GW (G0W0@r²SCAN) predicts that beta-tantalum oxynitride (P2_1/c) has a theoretical direct band gap of 3.24 eV, a QP renormalization factor Z_VBM of 0.77, a Z(CBM) of 0.80, a theoretical E_g (with SOC) of 3.04 eV and a theoretical min. direct gap (incl. SOC) of 3.21 eV. Measurements on it find a smallest direct gap of 2.67 eV (powder, optical) and a band gap of 2.4 eV (powder, metal-loaded photocatalyst). hybrid DFT (HSE06) gives C8H9F8N4NiP (C2/c) a theoretical direct band gap of 3.95 eV. hybrid DFT (HSE06) predicts that the sodium chromium rhodium selenide Na3CrRh2Se6 (C2/m) has a theoretical direct band gap of 1.86 eV. hybrid DFT (HSE06) gives the rubidium cerium plutonium oxide Rb3CePu2O9 (Cm) a theoretical direct band gap of 2.26 eV.